DFT results

When Co2SSe (P-6m2) is calculated with MACE-MPA-0 (machine-learned potential), the formation energy is -0.19 eV/atom.

We ran DFT-LDA on intermetallic Hf2Zn (I4/mmm) (remark: doubtful: it includes the strain energy of another functional's geometry) and found that its formation energy is -0.15 eV/atom.

When Zn3S2Se (R3) is calculated with PW91 (remark: doubtful: it includes the strain energy of another functional's geometry), the formation energy is -0.79 eV/atom.

When SnGeO4 (P-421m) is calculated with DFT (PBEsol), the formation energy is -1.75 eV/atom.

We ran r2SCAN meta-GGA on TiSiGe2 (P-4m2) (superlattice, 3/3 stacking) (remark: doubtful: it includes the strain energy of another functional's geometry) and found that its formation energy is 0.23 eV/atom.

We ran RPBE on intermetallic YNiCo (Imma) (remark: doubtful: it includes the strain energy of another functional's geometry) and found that its formation energy is -0.24 eV/atom.

We ran PBE+D3(BJ) on CuAu-ordered InCuS2 (remark: doubtful: it includes the strain energy of another functional's geometry) and found that its formation energy is -0.54 eV/atom. Experiment gives InCuS2 (I-42d) a formation enthalpy of -222 kJ/mol (give or take 0.034, from 902 to 1,110 K, by Knudsen-cell mass spectrometry).

We ran DFT (PBEsol) on HfSn3Se8 (hafnium tin selenide) (R-3m) and found that its formation energy is -0.54 eV/atom.

We ran DFT (PBE) on MoWSi4 (P4/mmm) (1 + 1 superlattice) and found that its formation energy is -0.42 eV/atom.

We ran DFT (PBEsol) on Zn2SeTe (P3m1) and found that its formation energy is -0.50 eV/atom.

When Al2B2N2AsP (P-6m2) (3 + 3 superlattice) is calculated with PBE+D3(BJ), the formation energy is -0.29 eV/atom.

When intermetallic CrNi3 (Pmmn) is calculated with DFT (PBE) (remark: not the ground state), the formation energy is 0.00 eV/atom.

When intermetallic CoRhNi2Cu2 (Pmm2) (superlattice, 1/1 stacking) is calculated with DFT-LDA (remark: doubtful: it includes the strain energy of another functional's geometry), the formation energy is 0.11 eV/atom.

We ran optB88-vdW on FeMnB2 (iron manganese boride) (Pmc2_1) (remark: doubtful: it includes the strain energy of another functional's geometry) and found that its formation energy is -0.42 eV/atom.

We ran TPSS on Co2Sb2PS (Pm) (remark: doubtful: it includes the strain energy of another functional's geometry) and found that its formation energy is -0.31 eV/atom.

When ZnCd3S2Se2 (Pm) is calculated with DFT (PBE), the formation energy is -0.64 eV/atom.